Computed values

DFT-PBEsol gives MgLi2SiS2Te2 (space group C2) an E_form of -0.86 eV atom⁻¹.

hybrid DFT (HSE06) predicts that AgMg2O6I (space group R3) (ordered, space group R3, 88% unlike pairs) has a computed bandgap energy of 1.86 eV.

hybrid DFT (HSE06) gives Na3Ag3As2 (space group R-3m) (+3.6% uniaxial strain along [1-100]) a computed bandgap energy of 0.87 eV.

LDA+U gives C20H8Br2Mn2O8S2 (space group P-1) (remark: doubtful) a reciprocal of the direction-averaged inverse hole effective mass of 4.839 m_e.

optPBE-vdW predicts that SnIn7Ba2 (space group P-4m2) has a mean atomic volume of 32.0 A^3/atom.

hybrid DFT (HSE06) predicts that Zn3Au5 (space group P4/mmm) (+0.5% (001) biaxial strain) has a DOS within ~0.2 eV of E_F of 0.191 states/eV per atom.

TM predicts that ScAuGa (space group P-62m) (remark: doubtful: it includes the strain energy of another functional's geometry) has an E_form of -0.73 eV atom⁻¹.

DFT (r2SCAN) predicts that GaAlIr2Fe2Ti2 (space group P-4m2) has a second-order elastic constant C33 of 398.3 GPa, a second-order elastic constant C44 of 144.8 GPa, a Poisson's ratio (Voigt–Reuss–Hill average) of 0.255, a polycrystalline longitudinal elastic wave velocity v_l of 6.187 km s⁻¹, a v_t (polycrystal) of 3.548 km s⁻¹ and an elastic Debye temperature θ_D of 496.6 K.

AM05 predicts that YTiNO2 (space group I212121) has a reciprocal of the direction-averaged inverse hole effective mass of 0.836 m_e.

hybrid DFT (HSE06) gives Y2SiCrO8 (space group I-4) a strong-absorption edge at α = 10 × 10⁴ cm⁻¹ of 2.452 eV, a reflectance R at λ = 589 nm of 21.79 %, a refractive index at a wavelength of 589 nm of 2.728, an optical constant k at λ = 589 nm of 0.234, a refractive index at a wavelength of 193 nm of 1.814 and an optical constant k at λ = 193 nm of 0.679.

DFT (r2SCAN) predicts that Nb4Ir4Ga2BiSb (space group I-4) (+4.5% shear strain between [110] and [001]) has a reciprocal of the direction-averaged inverse hole effective mass of 0.488 m_e, a strain energy E_s of 9.844 meV atom⁻¹ and a σ_shear of 3.631 GPa.

HSE06+D3 predicts that C2H6N10O2 (space group P-1) (+1% (001) biaxial strain) has a computed bandgap energy of 4.71 eV.

DFT (LDA) gives Mo2Ti2CN (space group Imm2) a computed bandgap energy of 0.00 eV.

MACE-MPA-0 (machine-learned potential) predicts that CuInSe (space group R-3m) has a mean atomic volume of 27.1 A^3/atom. As measured, CuInSe (F-43m) has a volume of 16.16 Å³/atom (diffraction).

hybrid DFT (HSE06) predicts that MnKFrF5 (space group Pmmm) (+1.8% [001]/[100] shear strain) has a magnetic moment per atom of 0.00 Bohr magnetons per atom.

vdW-DF2 predicts that PdCs2F3Br (space group Amm2) (remark: doubtful: it relaxed to a cell whose proportions differ from the given one's by over 8%) has a mean atomic volume of 27.3 A^3/atom.

hybrid DFT (HSE06) gives Sr3GeO5 (space group P-43m) a lattice parameter a of 5.309 Å, a ρ of 4.611 g cm⁻³ and a mean nearest-neighbour distance of 2.112 Å.

hybrid DFT (HSE06) gives AgNaI6 (space group P-1) a computed minimum vertical band gap of 0.877 eV, a G_VRH of 2.88 GPa, a polycrystalline Young's modulus (Hill) of 7.32 GPa, a Poisson's ratio (Voigt–Reuss–Hill average) of 0.273, a polycrystalline longitudinal elastic wave velocity v_l of 1.523 km s⁻¹ and a v_t (polycrystal) of 0.851 km s⁻¹.

hybrid DFT (HSE06) predicts that Ni5Ti (space group Cmmm) (remark: without LO-TO splitting) has a highest optical phonon frequency at Γ of 277 cm^-1.

MS-B86bl predicts that MoTaSnS6 (space group P3m1) (pressure: 1.5 GPa) has a DOS within ~0.2 eV of E_F of 0.326 states/eV per atom.

PET-OMat-S (machine-learned potential) gives Ni2FeTe4 (space group C2/m) ((100)-plane biaxial strain: +1%, cell clamped out of plane) a strain energy E_s of 1.930 meV atom⁻¹ and an average in-plane stress (tensile positive) of 1.419 GPa.

N12 gives Cu2PdFe (space group I-4m2) (↑↑ spin arrangement) a DOS within ~0.4 eV of E_F of 0.868 states/eV per atom, a spin polarization around the Fermi energy of -67.24 % and a maximum atom-resolved spin moment of 2.738 μB.

SOGGA predicts that In3Cd2ZnNb (space group C2/m) has a DOS within ~0.2 eV of E_F of 0.269 states/eV per atom.

DFT-PBEsol gives AuNaS (space group P6_3/mmc) an E_form of -0.53 eV atom⁻¹.

DFT (r2SCAN) predicts that ScTlRb2Cl6 (space group P4/mmm) has a mean atomic volume of 33.3 A^3/atom.

HSE06+D3(BJ) gives ZrHfI4Cl2 (space group C2) (-1% (001) biaxial strain) (remark: doubtful) a computed bandgap energy of 0.54 eV.

evGW@r2SCAN predicts that Li2CaGeSe4 (space group I-42m) (on the lattice of Li2PbGeSe4) has a computed minimum vertical band gap of 3.057 eV.

M05 predicts that GaYN2 (space group P-3m1) has a strong-absorption edge at α = 10 × 10⁴ cm⁻¹ of 2.960 eV, a reflectance R at λ = 589 nm of 24.12 %, a refractive index at a wavelength of 589 nm of 2.930, an optical constant k at λ = 589 nm of 0.000, a refractive index at a wavelength of 193 nm of 2.708 and an optical constant k at λ = 193 nm of 1.466.

PBEsol+SOC gives TiSi (space group P2_13) a DOS within ~0.2 eV of E_F of 0.956 states/eV per atom.

evGW@r2SCAN predicts that SnBr2 (space group Pnma) (+3% strain along [001], no Poisson relaxation) has a computed bandgap energy of 3.91 eV. When unstrained SnBr2 (Pnma) is measured, the band gap is 3.4 eV.

rVV10 predicts that C16H4Cl4N4 (space group P-1) (+1% (010) biaxial strain) has a computed bandgap energy of 1.53 eV.

DFT-PBEsol gives Zn3Cd3S2Se4 (space group P3m1) an average electron effective mass of 0.09 m_e.